{"compound": "Y3InN", "space_group": "No. 221", "method": "BEEF-vdW", "volume per atom [Å³/atom]": 22.5}
{"compound": "GeSi9", "space_group": "No. 160", "method": "GFN1-xTB (tight binding)", "elastic stiffness constant C44 [GPa]": 40.08, "VRH Poisson's ratio": 0.271, "hardness (Vickers, empirical estimate) [GPa]": 6.774, "aggregate compressional wave velocity V_P [km/s]": 7.660, "transverse sound velocity v_t of the polycrystalline aggregate [km/s]": 4.292, "Debye temperature (elastic) [K]": 506.1}
{"compound": "MgAs2O6", "space_group": "No. 162", "system": "uniaxial strain ∥ [11-20]: -1.6%", "method": "TPSS", "volume per atom [Å³/atom]": 10.2}
{"compound": "Ga5AlN6", "space_group": "Cmmm", "method": "r2SCAN meta-GGA", "average electron effective mass [m0]": 0.24}
{"compound": "PdO2", "space_group": "No. 166", "method": "r²SCAN+D3(BJ)", "average electron effective mass [m0]": 0.83}
{"compound": "HgZn3S3Te", "space_group": "No. 160", "system": "uniaxial strain ∥ [1-100]: +0.8%", "method": "r2SCAN meta-GGA", "volume per atom [Å³/atom]": 23.1}
{"compound": "In3AsS3", "space_group": "Cm", "system": "+4.5% uniaxial strain along [001]", "method": "r2SCAN meta-GGA", "wavenumber of the lowest-lying optical phonon at the Brillouin zone centre (negative if imaginary) [1/cm]": 34.00}
{"compound": "Mg2C3", "space_group": "Pnnm", "method": "r2SCAN meta-GGA", "remark": "without LO-TO splitting", "ω_max(Γ) [1/cm]": 1753}
{"compound": "TaNbAsP", "space_group": "No. 25", "method": "r2SCAN meta-GGA", "remark": "without LO-TO splitting", "ω_max(Γ) [1/cm]": 384}
{"compound": "SnHfSi2O8", "space_group": "C2/m", "method": "v2-sregTM", "calculated E_g^dir [eV]": 3.214}
{"compound": "Ti3Rh2CoAl3", "space_group": "P-62m", "method": "HSE06 hybrid DFT", "calculated E_gap [eV]": 0.00}
{"compound": "VCo3Si4", "space_group": "R3", "method": "PET-OMat-S (machine-learned potential)", "volume per atom [Å³/atom]": 11.7}
{"compound": "MoZn3", "space_group": "Pm-3m", "method": "r2SCAN meta-GGA", "a [Å]": 3.825, "mass density [g/cc]": 8.665, "mean nearest-neighbour distance [Å]": 2.705}
{"compound": "Föppl-structure LiO", "method": "DD-RSH-CAM", "calculated E_g^dir [eV]": 7.002, "measured": "optical gap = 3.0 eV (powder, 295 K, UV/Vis diffuse reflectance)"}
{"compound": "GaAl5N3As3", "space_group": "No. 156", "method": "PET-OMAD-S (machine-learned potential)", "wavenumber of the lowest-lying optical phonon at the Brillouin zone centre (negative if imaginary) [1/cm]": 38.49}
{"compound": "Ti2TaAl3", "space_group": "Pmmm", "method": "DFT (PBEsol)", "a [Å]": 2.811, "unit-cell parameter b [Å]": 4.055, "c [Å]": 8.399, "mass density [g/cc]": 6.204, "mean nearest-neighbour distance [Å]": 2.791}
{"compound": "TiV2C2", "space_group": "Immm", "method": "SevenNet-l3i5 (machine-learned potential)", "bulk modulus [GPa]": 218}
{"compound": "Mg5STe4", "space_group": "No. 82", "method": "DFT (PBEsol)", "direction-averaged hole mass m_h (harmonic mean) [m0]": 0.534, "VRH shear modulus G [GPa]": 12.66, "Hill Young's modulus E_H [GPa]": 34.34, "elastic stiffness constant C11 [GPa]": 53.67, "elastic stiffness constant C12 [GPa]": 30.87}
{"compound": "Ba2Ca2SiGeS8", "space_group": "No. 6", "method": "HSE06 hybrid DFT", "remark": "without LO-TO splitting", "ω_max(Γ) [1/cm]": 561}
{"compound": "NiPt3Al8", "space_group": "No. 221", "method": "r2SCAN meta-GGA", "a [Å]": 5.840, "mass density [g/cc]": 7.168, "mean nearest-neighbour distance [Å]": 2.477}
{"compound": "Zn2STe", "space_group": "No. 156", "system": "ε = +3% along [11-20], all other strain components zero", "method": "GW (G0W0 from HSE06)", "calculated E_g^dir [eV]": 1.655}
{"compound": "Hf2MoRu", "space_group": "P4/mmm", "method": "PET-OMAD-S (machine-learned potential)", "VRH shear modulus G [GPa]": 52.29, "Hill Young's modulus E_H [GPa]": 141.9, "elastic stiffness constant C11 [GPa]": 227.0, "elastic stiffness constant C12 [GPa]": 145.3, "elastic stiffness constant C13 [GPa]": 120.4, "elastic stiffness constant C33 [GPa]": 257.8}
{"compound": "Ni3Ga2Al", "space_group": "No. 164", "method": "SevenNet-0 (machine-learned potential)", "formation energy per atom [eV per atom]": -0.48}
{"compound": "Cs2RbNi3H9", "space_group": "No. 166", "method": "r2SCAN meta-GGA", "formation energy per atom [eV per atom]": -0.11}